| Crystal | Space group | Method | Bulk modulus B0 [GPa] | lab value |
|---|---|---|---|---|
| CuHfF7 | No. 4 | r2SCAN+rVV10 | 78 | - |
| Rh7In3Sn6 | P-31m | r²SCAN | 139 | - |
| Na5SiP3 | No. 14 | r²SCAN | 33 | - |
| SrScZn3 | R-3m | r2SCAN+rVV10 | 43 | - |
| CrTi5N6 | No. 12 | r²SCAN | 290 | - |
| Mg2TiSn2Se8 | No. 19 | r²SCAN | 44 | - |
| osmium monoboride (OsB) | No. 187 | r²SCAN | 374 | bulk modulus 431 GPa (powder) |
| Zr5Ge3Te | No. 63 | r²SCAN | 124 | - |
| WNi10Cu6Al | No. 25 | r²SCAN | 204 | - |
| ThCo3 | Cmcm | r²SCAN | 129 | - |
| CaCuMnO4 | No. 26 | r2SCAN+U | 165 | - |
| Hg6Cd11SnSe6S12 | P1 | r2SCAN+rVV10 | 48 | - |
| NdRuO3 | Pnma | r²SCAN | 200 | - |
| AgAl3P2S2 | No. 26 | r²SCAN | 78 | - |
| CsTa3SnSb2 | No. 12 | r2SCAN+rVV10 | 49 | - |
| Nb2CuZn2Al | No. 63 | r²SCAN | 162 | - |